With PBE+D3(BJ), we obtain for a neutral Te vacancy defect in In4TeSe2S [No. 160] (supercell of 32 atoms) an average outward displacement of the defect's nearest neighbors of -0.340 Å and a largest atomic shift in the host crystal of 0.357 Å.
Calculations on KTaO3 [Pm-3m] with BLYP yield a calculated maximum gap around the Fermi energy of 2.212 eV and a calculated highest occupied to lowest unoccupied eigenvalue gap of 2.212 eV. In experiments on KTaO3 (Pm-3m), the band gap is 3.5 eV (powder, diffuse reflectance).
With PBE+D3(BJ), we obtain for the (11-20) surface of In2AsSb [R3m] (4.5 Å film) (remark: doubtful: it includes the strain energy of another functional's geometry) an E_surf of 0.48 J/m².
With PBEsol+D3(BJ), we obtain for a neutral Zn-on-As antisite (4-fold site) in RbZn4As3 [P4/mmm] (32-atom cell, from the pure elements) (remark: doubtful: it includes the strain energy of another functional's geometry) a defect formation enthalpy ΔHf of 2.63 eV.
With PBE+D3(BJ), we obtain for SnGeSe4 [P2/m] a unit cell dimension a of 5.919 Å, a lattice parameter b of 3.722 Å, a c-axis length of 6.467 Å, a ρ_calc of 5.913 g/cm³, a mean distance to the closest neighbouring atom of 2.620 Å and a conventional unit cell angle β of 90.05 deg.
Calculations on substitutional S on the N site (next to 3 Ta and 3 V) in TaNbVN3 [No. 156] (1 in every 12 substituted) with DFT-LDA yield a unit cell dimension a of 2.895 Å, a c-axis length of 8.396 Å, an average bond length at the dopant site (6 nearest neighbors) of 2.267 Å and a relative variation of the volume per atom of 3.735 %.
Calculations on substitutional Ga on the Si site (next to 1 Ge and 3 Si) in GeSi2 [No. 164] (-1.2% biaxial strain in the (0001) plane (cubic {111}), 1 in 36 substituted) with SevenNet-0 (machine-learned potential) yield a substitution energy E_sub of 0.14 eV.
Calculations on RbKNb2O6 [Amm2] with PBE0@PBE yield a calculated maximum gap around the Fermi energy of 4.128 eV and a calculated highest occupied to lowest unoccupied eigenvalue gap of 4.128 eV.
With DFT (PBE), we obtain for the (0001) surface plane of β-Si3N4 [No. 176] (slab thickness = 4.4 Å) a mean distance to the closest neighbouring atom of 1.675 Å, a film thickness (nucleus to nucleus) of 3.604 Å and a min. internuclear distance of 1.617 Å.
Calculations on the (11-20) surface of Y2CoAgBi2 [R3m] (9.3 Å film) with PET-OMat-S (machine-learned potential) yield an E_surf of 0.84 J/m².
Calculations on SnO2 [No. 194] with MACE-MPA-0 (machine-learned potential) yield a mean atomic volume of 30.0 Å³ per atom. As measured, SnO2 (P42/mnm) has a volume of 11.91 Å³/atom (diffraction).
With DFT (PBEsol), we obtain for a neutral Te vacancy defect (next to 1 Cd, 1 Mg and 2 Zn) in Mg2CdZnTe4 [No. 6] (vs. pure elements, 32 atoms/cell) a defect formation enthalpy ΔHf of 2.94 eV.
With DFT (PBEsol), we obtain for a (110) film of CaAu2Cd (about 7 Å thick, with Ag for the outermost Ca) a work function Φ of 4.53 eV.
With PET-MAD-S 1.6 (machine-learned potential), we obtain for the (111) surface plane of cubic diamond (C) (slab thickness 10.3 Å, H-passivated) a surface energy referenced to the bulk and molecular H2 of -0.774 J/m².
With DFT (PBE), we obtain for RuIrCo3 [No. 107] a near-Fermi-level density of states (DOS, window half-width ≈ 0.2 eV) of 1.241 states/eV per atom, a spin polarization around the Fermi energy of -25.48 % and a highest spin moment of any atom of 1.697 μ_B.
Calculations on the (010) surface of SnSiO4 [P21/c] (4.6 Å film) with DFT (PBEsol) yield a mean distance to the closest neighbouring atom of 1.767 Å, a film thickness (nucleus to nucleus) of 4.190 Å and a min. internuclear distance of 1.696 Å.
With rSCAN, we obtain for the (111) surface of cubic SrF2 [Fm-3m] (6.8 Å film) (remark: doubtful: it includes the strain energy of another functional's geometry) an E_surf of 0.45 J/m². In experiments on the (111) surface of SrF2 (Fm-3m), the surface energy is 0.356 J/m² (single crystal, (111) face, cleavage).
With SCAN, we obtain for a neutral Zr antisite on the Ta site in Zr3TaC4 [No. 166] (vs. pure elements, 32 atoms/cell) (remark: doubtful: it includes the strain energy of another functional's geometry) a defect formation enthalpy ΔHf of -0.71 eV.
With WC, we obtain for the (010) surface plane of SnPbSTe [No. 8] (slab thickness = 6.6 Å) a valence band maximum below the vacuum level of 4.52 eV.
With vdW-DF-cx, we obtain for a neutral Mo vacancy defect in TiMoN2 [No. 187] (supercell of 36 atoms) a near-Fermi-level density of states (DOS, window half-width ≈ 0.4 eV) of 0.433 states/eV per atom.
Calculations on an ultrathin sheet of TiS3 [No. 11] (layer count 2) with PBE+D3(BJ) yield a valence band maximum below the vacuum level of 5.38 eV.
Calculations on the (001) surface plane of modderite (CoAs) (slab thickness = 5.9 Å) with MACE-MPA-0 (machine-learned potential) yield an E_surf of 1.10 J/m².
With DFT (PBEsol), we obtain for Ti3Al [P63/mmc] a mean atomic volume of 16.1 Å³ per atom. Experimentally, it has a volume of 16.72 Å³/atom (300 K, diffraction).
With PET-OMat-S (machine-learned potential), we obtain for Co3Ag3Sn2 [No. 25] a GH of 23.38 GPa, a Hill-averaged Young's modulus of 64.29 GPa, a maximum zone-centre vibrational frequency of the computational cell of 194.5 cm-1, a Voigt-Reuss-Hill Poisson ratio ν_VRH of 0.375, a longitudinal wave speed cL in a polycrystal of 3.524 km/s and a vt (polycrystal) of 1.578 km/s.